1. GeS (11$\bar{2}$0) (R3m), 3.8 Å thick: PBE ionization energy 5.11 eV; vs observed: GeS (orthorhombic layered, Pnma): ionisation energy = 5.74 eV (XPS)
2. A15 Ti$_{3}$Sb: optB88-vdW (remark: doubtful: the average over energy may be far from the value at the Fermi level itself, and can even change the other way) density of states within about 0.4 eV of the Fermi level 1.535 states/eV per atom
3. MgAl (R$\bar{3}$m): LDA density of states within about 0.2 eV of the Fermi level 0.409 states/eV per atom, mean Fermi velocity 12.03 10⁵ m/s
4. Ni4AuCuSn2 (R-3m): PET-OMat-S (machine-learned potential) elastic constant C11 228.1 GPa, elastic constant C12 119.9 GPa, elastic constant C13 99.67 GPa, elastic constant C33 228.7 GPa, elastic constant C44 23.90 GPa